First-principles data

BaSrBiTaO6 [#8] by LDA => cell volume per atom 15 A^3/atom
NbW3 [#123] by SOGGA => cell volume per atom 16 A^3/atom
8H-zinc sulphide, -1.2% biaxial strain in the (10-10) plane by MACE-MPA-0 (machine-learned potential) => cell volume per atom 20 A^3/atom; vs measured: unstrained ZnS (8-layer polytype, P63mc): volume 19.71 Å³/atom (diffraction)
ordered CdSnAs0.5PSb0.5 [#5] by HSE => cell volume per atom 28 A^3/atom
Sc4In2YN7 [R3m] by PET-MAD-S 1.6+D3(BJ) (machine-learned potential) => cell volume per atom 12 A^3/atom
MoRe8 [I4/mmm] by PET-OMat-S (machine-learned potential) => cell volume per atom 15 A^3/atom
InGaAlSb3 [#9] by LDA => cell volume per atom 30 A^3/atom
ordered K1.5Rb0.5GeAs2 [#8] by HSE => cell volume per atom 32 A^3/atom
Mg2Cd3S5 [Imm2] by r²SCAN => cell volume per atom 24 A^3/atom
CsKPdC2 [P3m1] by r²SCAN => cell volume per atom 27 A^3/atom
Al2Ga2N2PAs [#42] by r²SCAN+SOC => cell volume per atom 16 A^3/atom
YAu4 [#139] by HSE => cell volume per atom 20 A^3/atom
CaInBr3 [#63] by GGA-PBEsol => cell volume per atom 31 A^3/atom
BaMgIn3 [I-4m2], -1% biaxial strain in the (001) plane by r²SCAN-L => cell volume per atom 29 A^3/atom
Sr2Ru2NiIrAs4 [#21], -2.4% biaxial strain in the (010) plane by rev-vdW-DF2 => cell volume per atom 20 A^3/atom
Li2AgPSe2S2 [Fmm2] by GGA-PBEsol => cell volume per atom 21 A^3/atom
2H-silicon carbide by GFN1-xTB (tight binding) => cell volume per atom 11 A^3/atom; vs measured: volume 10.34 Å³/atom (diffraction)
CuGeAsSe [#160] by PET-MAD-S 1.6 (machine-learned potential) => cell volume per atom 22 A^3/atom
W3VCN [Imm2] by HSE => cell volume per atom 12 A^3/atom
YAgPb2S4 [#10] by r²SCAN => cell volume per atom 24 A^3/atom
Rh2Sn3Pb [#42], at 6 GPa by r²SCAN => cell volume per atom 19 A^3/atom
AgSc2AsSe2 [#119] by GGA-PBEsol => cell volume per atom 27 A^3/atom
Ge3Sb2Se2Te4 [#160] by rVV10 => cell volume per atom 30 A^3/atom
H3BOF4 [#2], at 1.5 GPa by HSE06+D3(BJ) => cell volume per atom 9 A^3/atom; vs measured: H3BOF4 (P-1) at ambient pressure: volume 9.84 Å³/atom (diffraction)
Cd3Pt6CoNi2 [#12] by GGA-PBEsol => cell volume per atom 15 A^3/atom
BaSc2ZnSe5 [#140] by PET-MAD-S 1.6 (machine-learned potential) => cell volume per atom 23 A^3/atom
AgBS2 [#15], -3% biaxial strain in the (001) plane by rVV10 => cell volume per atom 19 A^3/atom
RuAl5 [#123] by r²SCAN => cell volume per atom 15 A^3/atom
Cd5HgS4Te2 [#156] by Stillinger-Weber (force field) => cell volume per atom 28 A^3/atom
Na2SnF6 [P-31m] by r²SCAN => cell volume per atom 13 A^3/atom
ordered Hg0.4Zn0.6Se0.8Te0.2 [#160], at 4 GPa by r²SCAN+D3(BJ) => cell volume per atom 25 A^3/atom
CaMg3H4N4 [#3] by PET-OMat-S (machine-learned potential) => cell volume per atom 11 A^3/atom